At the r²SCAN level, K2Ag2SiS4 (Fddd) shows an E_hull of 0.0 meV atom⁻¹, a cohesion energy of 3.58 eV per atom and a D_calc of 3.39 g/cc. At the r²SCAN level, Ni₉Sn₂Ge (P4/mmm, #123) shows a formation energy from the elements of -0.16 eV per atom. At the r2SCAN+U level, Ag₄CoF₇ (P1̄, #2) shows a net magnetization of 0.00 μ_B/atom. At the r2SCAN+rVV10 level, C₁₄H₁₀CdN₆Zn (Cccm, #66) shows a slope of Eg versus pressure of -180 meV/GPa, a computed ∂Eg/∂(ln V) of 3.07 eV, a computed aV (lowest direct gap) of 2.51 eV and a bulk modulus −V(∂P/∂V) of 17.1 GPa. According to r²SCAN, RhAgSn₄ (I4/mcm, #140) has a plasma frequency of 3.29 eV, a Fermi velocity vF (rms) of 5.38 ×10⁵ m/s, a resistivity–mean free path product (ρλ) of 26.4 ×10⁻¹⁶ Ω m², a lowest Drude plasma frequency of 2.75 eV, a highest plasma frequency ωp in any direction of 4.18 eV and a figure of merit ρλ along the optimal transport axis of 17.9 ×10⁻¹⁶ Ω m². According to r²SCAN, KNaMgH₄ (Cmcm, #63) has an a-axis electron effective mass of 0.50 m0, an electron effective mass along c of 0.60 m0 and a b-axis electron effective mass of 0.68 m0. At the r2SCAN+rVV10 level, Ba₂LaGaTe₅ (Cmc2₁, #36) shows a volume per atom of 36.7 Å3/atom. According to r2SCAN shifted to the HSE06 gap, Rb₂InNpO₆ (Fm3̄m, #225) has a refractive index n (λ → ∞) of 2.12, an optical dielectric constant of 4.48, a refractive index at 589 nm of 2.21, a constringence of 15, a photon energy hν at the 1 per micron onset of direct absorption of 3.68 eV and a computed onset energy in excess of the band gap Eg of 0.89 eV. At the r2SCAN+rVV10 level, Cs₄US₄ (I4̄2m, #121) shows a minimum uranium–sulfur bond distance d_min of 2.56 Å and a minimum cesium–sulfur bond distance d_min of 3.48 Å. According to r2SCAN shifted to the HSE06 gap + SOC, defect chalcopyrite CdGa₂Te₄ has a computed onset energy in excess of the band gap Eg of 0.13 eV, a photon energy hν at the 10 per micron onset of direct absorption of 2.47 eV, a direct-transition absorption coefficient α(589 nm) of 2.4 per μm and an ideal solar conversion efficiency of a 0.5 micron thick PV cell without phonon-assisted absorption of 24.3 %. According to r²SCAN, MgAg₄In (C2/m, #12) has an interband part of Im ε(ω) at a photon energy of 3 eV of 7.0 and an interband part of Im ε(ω) at a photon energy of 5 eV of 2.9. According to r2SCAN+rVV10, KSmIn₂I₆ (R3, #146) has an in-plane (ab) hole effective mass of 0.86 m0 and a hole eff. mass (c direction) of 1.9 m0. According to r²SCAN, TiTaZn₄ (F4̄3m, #216) has an avg. Bader vol. (Ti) of 11.7 Å³, an avg. Bader vol. (Ta) of 18.8 Å³ and an avg. Bader vol. (Zn) of 14.3 Å³. According to r²SCAN, Be₄B₆O₁₂Se (I4̄3m, #217) has a beryllium electric field gradient (Vzz) of 0.016 ×10²¹ V/m², a (Vxx − Vyy)/Vzz at the Be site of 0.00, a magnitude of the Be quadrupole coupling constant of 0.020 MHz, a highest pure quadrupole resonance frequency of beryllium of 0.010 MHz, a boron electric field gradient (Vzz) of 0.041 ×10²¹ V/m² and a (Vxx − Vyy)/Vzz at the B site of 0.00. According to r²SCAN, Gd(SH)₃ (P6₃/m, #176) has an ab-plane effective electron mass of 15 m0 and an electron effective mass along c of 12 m0. According to HSE06, La₂NiSnO₆ (R3̄, #148) has a computed Eg^dir of 4.75 eV and a computed Eg^SOC of 4.75 eV. At the r²SCAN level, TaFeB₄ (P6/mmm, #191) shows an interband part of Im ε(ω) at a photon energy of 3 eV of 18 and an interband part of Im ε(ω) at a photon energy of 5 eV of 8.5. At the r²SCAN level, La₃Sc₄Ga₄ (Immm, #71) shows an avg. spin mag. moment per Sc (own + induced) of 0.56 Bohr magnetons. According to r2SCAN+rVV10, γ-glycine (C₂H₅O₂N) has a single-crystal elastic constant C11 of 43.6 GPa, a single-crystal elastic constant C12 of 25.1 GPa, a single-crystal elastic constant C13 of 17.4 GPa, a single-crystal elastic constant C33 of 89.1 GPa, a single-crystal elastic constant C44 of 17.5 GPa and a single-crystal elastic constant C14 of 1.0 GPa. According to r²SCAN, V₁₃Fe₂ (P1̄, #2) has a Fe atomic magnetic moment μ(Fe) of -1.32 Bohr magnetons. At the r2SCAN+rVV10 level, In2GeTe4 (I-4) shows a D_calc of 5.33 g/cc. According to r2SCAN+rVV10 shifted to the HSE06 gap, SrMgBr4 (P2/m) has a refractive index n (λ → ∞) of 1.79, an optical dielectric constant of 3.19, a refractive index at 589 nm of 1.82, a long-wavelength Δn of 0.042, a birefringence Δn at 589 nm of 0.046 and a constringence of 35. According to r²SCAN, Pa₈HfS₁₇ (C2/m, #12) has a computed band gap Eg of the nonmetallic spin channel of 1.85 eV. At the r²SCAN level, ZrZn₂ (P6₃/mmc, #194) shows a volume per atom of 17.1 Å3/atom. In experiments on ZrZn2 (Fd-3m), the volume is 16.86 Å³/atom (diffraction).